compound & space group & system & theory & volume [Å³/atom] & experiment \\
\hline
AsGaSe2Te & R3m & - & PBE+D3(BJ) & 23.5 & - \\
chalcopyrite MgSiP2 & I-42d & +1.6% uniaxial strain along [001] & GGA-PBEsol & 20.8 & unstrained MgSiP2 (I-42d): volume = 20.65 Å³/atom (diffraction) \\
CdSb-type zinc monoantimonide & - & at p = 2 GPa & DFT-LDA & 22.3 & ZnSb (Pbca) at ambient pressure: volume = 24.41 Å³/atom (diffraction) \\
Ru2Co3Cu5 & P-6m2 & +2% biaxial strain parallel to (10-10) & PET-OMat-S (machine-learned potential) & 12.3 & - \\
MgNiCr4O8 & F-43m & +3.6% biaxial strain in the (111) plane & GGA-PBEsol & 10.6 & - \\
CoAg & P-6m2 & - & optB86b-vdW & 14.1 & - \\
La2PbSnO6 & R-3 & - & GGA-PBE & 16.6 & - \\
vanadium mononitride & P6_3/mmc & - & PW91 & 8.6 & VN (Fm-3m): volume = 8.79 Å³/atom (diffraction) \\